DFT results

Task: estimate the DFT-PBE result for tetragonal lanthanum scandium aluminum oxide (LaScAl₂O₆) (P4/mmm).
Answer: volume per atom 10.4 Å³ per atom

Task: estimate the optB88-vdW result for hexagonal BrMoP (P-6m2) (at 6 GPa).
Answer: volume per atom 17.7 Å³ per atom

Task: estimate the MACE-MPA-0 (machine-learned potential) result for tetragonal barium chromium antimonide (BaCrSb₂) (I4/mmm) (uniaxial [100] strain of +1.2%).
Answer: volume per atom 31.2 Å³ per atom

Q: What does PBEsol+D4 give for trigonal Se (P3₁21)?
A: The volume per atom is 22.9 Å³ per atom.
In the lab, Se (P3121) shows a volume of 26.10 Å³/atom (diffraction).

Task: estimate the vdW-DF-C09 result for rhombohedral As₄Ga₅Sb (R3m) ((10-10) biaxial strain, ε = -2%).
Answer: volume per atom 23.9 Å³ per atom

Task: estimate the PET-OMat-S (machine-learned potential) result for tetragonal yttrium lead tantalum oxide (YPb₂TaO₆) (P4/mmm).
Answer: volume per atom 15.0 Å³ per atom

Q: What does MACE-MPA-0+D3(BJ) (machine-learned potential) give for orthorhombic SiSn (Imm2) ((001) biaxial strain, ε = +1.2%)?
A: The volume per atom is 26.7 Å³ per atom.

Q: What does DFT-PBEsol give for monoclinic hafnium tungsten oxide (HfWO₅) (Cm) ((100) biaxial strain, ε = -0.5%)?
A: The volume per atom is 14.0 Å³ per atom.

Q: What does PBE+D3(BJ) give for BeSO4 (I-4) (-2% uniaxial strain along [110])?
A: The volume per atom is 11.4 Å³ per atom.
In experiments on unstrained BeSO4 (I-4), the volume is 11.59 Å³/atom (diffraction).

Q: What does Stillinger-Weber (force field) give for tetragonal S₂Se₃Zn₅ (I-4m2) ((100) biaxial strain, ε = +1%)?
A: The volume per atom is 21.9 Å³ per atom.

Task: estimate the DFT-PBEsol result for orthorhombic intermetallic YNbCoPd (Amm2) (at 6 GPa).
Answer: volume per atom 16.6 Å³ per atom

Task: estimate the SevenNet-l3i5 (machine-learned potential) result for rocksalt CNb (Fm-3m).
Answer: volume per atom 11.4 Å³ per atom
When it is measured, the volume is 11.16 Å³/atom (diffraction).

Task: estimate the DFT-PBEsol result for CdMn4S5 (R-3m) (+0.75% biaxial strain in the (0001) plane).
Answer: volume per atom 16.2 Å³ per atom

Task: estimate the SevenNet-0 (machine-learned potential) result for orthorhombic barium calcium zirconium oxide (BaCaZr₂O₆) (Cmmm).
Answer: volume per atom 14.6 Å³ per atom

Task: estimate the PET-OMat-S (machine-learned potential) result for monoclinic tungsten molybdenum silicide (W₃MoSi₈) (C2/m) (at 5 GPa).
Answer: volume per atom 13.3 Å³ per atom

Task: estimate the rVV10 result for trigonal molybdenum tin telluride (MoSnTe₄) (P3m1).
Answer: volume per atom 29.9 Å³ per atom

Q: What does MEAM (force field) give for orthorhombic intermetallic Mn₃Co₄Ni (Amm2)?
A: The volume per atom is 11.4 Å³ per atom.

Task: estimate the DFT (LDA) result for trigonal Ge₂InSbSe₅ (P3m1).
Answer: volume per atom 23.1 Å³ per atom

Task: estimate the DFT (LDA) result for trigonal scandium indium nitride (Sc₂InN₃) (P-3m1).
Answer: volume per atom 11.4 Å³ per atom

Task: estimate the PET-OMat-S (machine-learned potential) result for HfVO4 (P21/c).
Answer: volume per atom 11.5 Å³ per atom

Task: estimate the DFT-PBEsol result for orthorhombic intermetallic PdIn₂ (Immm).
Answer: volume per atom 19.3 Å³ per atom

Q: What does PBE+D3(BJ) give for SnGeP2 (R3m)?
A: The volume per atom is 26.2 Å³ per atom.

Q: What does PBE+U give for Na2CoO2F (P-3m1)?
A: The volume per atom is 10.3 Å³ per atom.

Task: estimate the DFT-PBE result for rhombohedral BInN₂ (R3m) (at 2 GPa).
Answer: volume per atom 10.6 Å³ per atom

Task: estimate the DFT-PBE result for Sr2HfZrO6 (P4/mbm) (+2.4% biaxial strain in the (001) plane).
Answer: volume per atom 14.6 Å³ per atom

Q: What does PET-OMat-S (machine-learned potential) give for In4NPAs2 (Cm) (Cm order with 46% unlike pairs)?
A: The volume per atom is 25.0 Å³ per atom.

Task: estimate the PET-OMat-S (machine-learned potential) result for monoclinic intermetallic Ni₃Sn₄ (C2/m) ((100) biaxial strain, ε = -1%).
Answer: volume per atom 18.0 Å³ per atom
Measurements on unstrained Ni3Sn4 (C2/m) find a volume of 17.86 Å³/atom (diffraction).

Q: What does PET-MAD-S 1.6 (machine-learned potential) give for InAl3N4 (Cm)?
A: The volume per atom is 11.6 Å³ per atom.

Q: What does DFT-PBEsol give for monoclinic lead zirconium titanium oxide (Pb₃ZrTi₂O₉) (Cm)?
A: The volume per atom is 13.1 Å³ per atom.

Task: estimate the PET-MAD-S 1.6 (machine-learned potential) result for hexagonal IMg₂MoN₂ (P-6m2) (remark: doubtful: it relaxed to a cell whose proportions differ from the given one's by over 8%).
Answer: volume per atom 15.0 Å³ per atom

Q: What does DFT-r2SCAN give for monoclinic indium gallium aluminum antimonide (InGa₄AlSb₆) (Cm) ((001) biaxial strain, ε = -1.5%)?
A: The volume per atom is 29.4 Å³ per atom.

Q: What does MACE-MPA-0 (machine-learned potential) give for orthorhombic lithium copper silicide (LiCuSi₂) (Cmcm)?
A: The volume per atom is 15.7 Å³ per atom.